alpha-WSi2 was studied in r2SCAN+rVV10, where its isotropic shear modulus equals 211 GPa, its isotropic Young's modulus equals 489 GPa, its isotropic Poisson's ratio equals 0.158, its elastic constant C11 equals 457 GPa, its elastic constant C12 equals 123 GPa and its elastic constant C13 equals 100 GPa. Experimentally, WSi2 (I4/mmm) has a shear modulus of 204 GPa, a Young's modulus of 467.9 GPa, a Poisson's ratio of 0.15 (single crystal, ultrasonic pulse echo at room temperature), a C11 of 442.8 GPa, a C12 of 121.7 GPa and a C13 of 81 GPa.

CeRu4Sb12 (No. 204) was studied in r2SCAN+D3, where its bulk modulus equals 108 GPa. In experiments on it, the bulk modulus is 96.6 GPa (filled skutterudite, single crystal, 4.2 K, ultrasonic phase comparison).